Formula & Symmetry & Case & measured & Method & Remark & Result \\
\hline
geikielite (MgTiO3) & R-3 & - & highest zone-centre phonon 714 cm⁻¹ (powder, 293 K, Raman spectroscopy) & DFT (PBE) & without LO-TO splitting & top optical phonon 690 cm⁻¹ \\
magnesium zinc oxide (MgZn$_{3}$O$_{4}$) & Pmm2 & ε_[100] = -0.8%, uniaxial & - & rigid-ion Morse (force field) & - & volume 11.7 Å³ per atom \\
ferroelectric LiNbO3 & R3c & -2% uniaxial strain along [1-100] & unstrained LiNbO3 (R3c): static permittivity 28 (single crystal, along polar axis) & DFT (r2SCAN) & - & static permittivity 33.1 \\
molybdenum vanadium nitride (MoVN$_{2}$) & P4/mmm & at 20 GPa & - & WC & doubtful & density of states within about 0.2 eV of the Fermi level 0.687 states/eV per atom \\
Mo-Pb compound MoPb$_{2}$ & P6$_{2}$22 & - & - & DFT (PBEsol) & - & volume 21.5 Å³ per atom \\
In$_{2}$CO & R3m & - & - & SevenNet-l3i5 (machine-learned potential) & - & shear modulus (Hill average) 43.16 GPa; Young's modulus (Hill average) 113.0 GPa; elastic constant C11 185.5 GPa; elastic constant C12 86.93 GPa; elastic constant C13 52.27 GPa; elastic constant C33 147.4 GPa \\
titanium iridium silicide (Ti$_{3}$IrSi$_{4}$) & Pm & -3% axial strain along [001] at fixed cross-section & - & DFT (PBEsol) & - & density of states within about 0.2 eV of the Fermi level 0.521 states/eV per atom; energy relative to the unstrained cell 8.996 meV/atom; uniaxial stress, positive in tension -7.049 GPa \\
scandium indium aluminum nitride (Sc$_{3}$InAlN$_{5}$) & R3m & (0001) in-plane biaxial strain of +2% & - & PET-OMat-S+D3(BJ) (machine-learned potential) & - & volume 11.3 Å³ per atom \\
MoSeTe & R3m & (0001) biaxial strain, ε$_{∥}$ = +2.4%, ε$_{⊥}$ = 0 & - & HSE06@PBE & - & theoretical smallest direct gap 1.708 eV \\
tetragonal HfO$_{2}$ & - & (110) in-plane biaxial strain of +2% & unstrained HfO2 (P21/c): highest zone-centre phonon 773 cm⁻¹ (Raman scattering) & CHGNet 0.3.0+D3(BJ) (machine-learned potential) & without LO-TO splitting & top optical phonon 650 cm⁻¹ \\
lead zirconium oxide (PbZrO$_{3}$) & Amm2 & ε_[100] = -0.8%, uniaxial & - & DFT (r2SCAN) & - & theoretical smallest direct gap 3.358 eV \\
yttrium copper telluride (YCuTe$_{2}$) & P3m1 & - & - & PBE0 & - & theoretical smallest direct gap 2.720 eV \\